{"compound": "CaZnSi2O6 clinopyroxene", "method": "DFT (PBEsol)", "lowest optical phonon at the zone centre (negative if imaginary) [cm⁻¹]": 103.6, "mean electronic relative permittivity": 3.307, "long-wavelength refractive index (mean over directions)": 1.819, "expt.": "refractive index 1.72 (powder, at 589 nm, middle principal value, optical microscopy)"}
{"compound": "SrCaHf2O6", "space_group": "P4/mmm", "method": "DFT (PBE)", "lowest optical phonon at the zone centre (negative if imaginary) [cm⁻¹]": -131.4}
{"compound": "AgRu", "space_group": "P-6m2", "method": "DFT (r2SCAN)", "lowest optical phonon at the zone centre (negative if imaginary) [cm⁻¹]": 86.31}
{"compound": "trigonal MgCdZn2S4", "space_group": "P3m1", "method": "SevenNet-0 (machine-learned potential)", "lowest optical phonon at the zone centre (negative if imaginary) [cm⁻¹]": 45.78}
{"compound": "trigonal Ga8Se5S3", "space_group": "P3m1", "method": "PET-OMat-S+D3(BJ) (machine-learned potential)", "lowest optical phonon at the zone centre (negative if imaginary) [cm⁻¹]": 14.14}
{"compound": "rhombohedral KYF4", "space_group": "R-3m", "method": "PET-MAD-S 1.6 (machine-learned potential)", "lowest optical phonon at the zone centre (negative if imaginary) [cm⁻¹]": 92.19}
{"compound": "cubic LaB6", "space_group": "Pm-3m", "method": "RPBE+D3", "lowest optical phonon at the zone centre (negative if imaginary) [cm⁻¹]": 180.8}
{"compound": "rhombohedral Sn3Si7", "space_group": "R3m", "system": "(0001) in-plane biaxial strain of -2.4%", "method": "DFT (PBEsol)", "lowest optical phonon at the zone centre (negative if imaginary) [cm⁻¹]": 42.32}
{"compound": "ScGa2AlN4", "space_group": "P-42m", "method": "PET-MAD-S 1.6 (machine-learned potential)", "lowest optical phonon at the zone centre (negative if imaginary) [cm⁻¹]": 194.9}
{"compound": "Mg6S5Te", "space_group": "P3m1", "method": "MACE-MPA-0 (machine-learned potential)", "lowest optical phonon at the zone centre (negative if imaginary) [cm⁻¹]": 30.95}
{"compound": "tetragonal Zn8SnSiGe2", "space_group": "I4/mmm", "method": "DFT (LDA)", "lowest optical phonon at the zone centre (negative if imaginary) [cm⁻¹]": -37.62}
{"compound": "hexagonal RuAl", "space_group": "P-6m2", "method": "DFT (PBEsol)", "lowest optical phonon at the zone centre (negative if imaginary) [cm⁻¹]": 232.8}
{"compound": "A15 V3Si", "space_group": "Pm-3n", "system": "(111) in-plane biaxial strain of +1%", "method": "DFT (PBEsol)", "lowest optical phonon at the zone centre (negative if imaginary) [cm⁻¹]": 117.0}
{"compound": "WTe2", "system": "sheet, +1% biaxial strain in its plane", "method": "DFT (PBEsol)", "lowest optical phonon at the zone centre (negative if imaginary) [cm⁻¹]": 121.8}
{"compound": "monoclinic In2Ga3Al3N8", "space_group": "Pm", "method": "PET-OMAD-S (machine-learned potential)", "lowest optical phonon at the zone centre (negative if imaginary) [cm⁻¹]": 85.26}
{"compound": "WMoS4", "system": "atomically thin sheet, +1% in-plane uniaxial strain perpendicular to the shortest lattice vector", "method": "GFN1-xTB (tight binding)", "lowest optical phonon at the zone centre (negative if imaginary) [cm⁻¹]": 115.5}
{"compound": "rhombohedral KLaO2", "space_group": "R-3m", "system": "(10-10) in-plane biaxial strain of +2.4%", "method": "PET-OMat-S+D3(BJ) (machine-learned potential)", "lowest optical phonon at the zone centre (negative if imaginary) [cm⁻¹]": 77.36}
{"compound": "InS", "system": "atomically thin sheet, under an in-plane biaxial strain of +0.75%", "method": "PET-OMat-S (machine-learned potential)", "lowest optical phonon at the zone centre (negative if imaginary) [cm⁻¹]": 40.79}
{"compound": "orthorhombic ZrSi", "space_group": "Cmmm", "method": "DFT (PBE)", "lowest optical phonon at the zone centre (negative if imaginary) [cm⁻¹]": 104.8}
{"compound": "tetragonal CaLaScO4", "space_group": "I4mm", "method": "SevenNet-l3i5+D3(BJ) (machine-learned potential)", "lowest optical phonon at the zone centre (negative if imaginary) [cm⁻¹]": -187.4}
{"compound": "tetragonal HgZn3S4", "space_group": "P-4m2", "system": "(001) in-plane biaxial strain of +2.4%", "method": "CHGNet 0.3.0 (machine-learned potential)", "lowest optical phonon at the zone centre (negative if imaginary) [cm⁻¹]": 44.05}
{"compound": "cubic Mg4ZrN4", "space_group": "P-43m", "method": "DFT (PBEsol)", "lowest optical phonon at the zone centre (negative if imaginary) [cm⁻¹]": 213.5}
{"compound": "rhombohedral In2SeS", "space_group": "R3m", "system": "uniaxial [0001] strain of -1.5%", "method": "PBE+D3(BJ)", "lowest optical phonon at the zone centre (negative if imaginary) [cm⁻¹]": 41.92}
{"compound": "orthorhombic NiSi", "space_group": "Pmmn", "system": "uniaxial [100] strain of -1.5%", "method": "DFT (LDA)", "lowest optical phonon at the zone centre (negative if imaginary) [cm⁻¹]": 178.9}
{"compound": "trigonal Al2PAs", "space_group": "P3m1", "system": "ε = -3% along [0001], all other strain components zero", "method": "DFT (PBEsol)", "lowest optical phonon at the zone centre (negative if imaginary) [cm⁻¹]": 74.15, "mean electronic relative permittivity": 8.917}
{"compound": "hexagonal Ba2Hf2P3Br3", "space_group": "P-6m2", "method": "PET-MAD-S 1.6 (machine-learned potential)", "lowest optical phonon at the zone centre (negative if imaginary) [cm⁻¹]": -54.97}
{"compound": "AuCuSnBi", "space_group": "P3m1", "system": "-2% biaxial strain in the (11-20) plane", "method": "SevenNet-l3i5 (machine-learned potential)", "lowest optical phonon at the zone centre (negative if imaginary) [cm⁻¹]": 48.61}
{"compound": "AgI-IV", "system": "(001)-plane biaxial strain: +3%, cell clamped out of plane", "method": "PBE+D3", "lowest optical phonon at the zone centre (negative if imaginary) [cm⁻¹]": -32.57}
{"compound": "ScTeCl", "system": "sheet, +3.6% uniaxial strain in its plane, at right angles to a shortest lattice vector", "method": "DFT (LDA)", "lowest optical phonon at the zone centre (negative if imaginary) [cm⁻¹]": 26.14}
{"compound": "rhombohedral ThB2C", "space_group": "R-3m", "method": "DFT (PBEsol)", "lowest optical phonon at the zone centre (negative if imaginary) [cm⁻¹]": 98.84}
{"compound": "rhombohedral YSc3Sb4", "space_group": "R-3m", "method": "PET-OMAD-S (machine-learned potential)", "lowest optical phonon at the zone centre (negative if imaginary) [cm⁻¹]": 71.44}
{"compound": "tetragonal RbInClBr", "space_group": "P4mm", "method": "MACE-MPA-0 (machine-learned potential)", "lowest optical phonon at the zone centre (negative if imaginary) [cm⁻¹]": -46.31}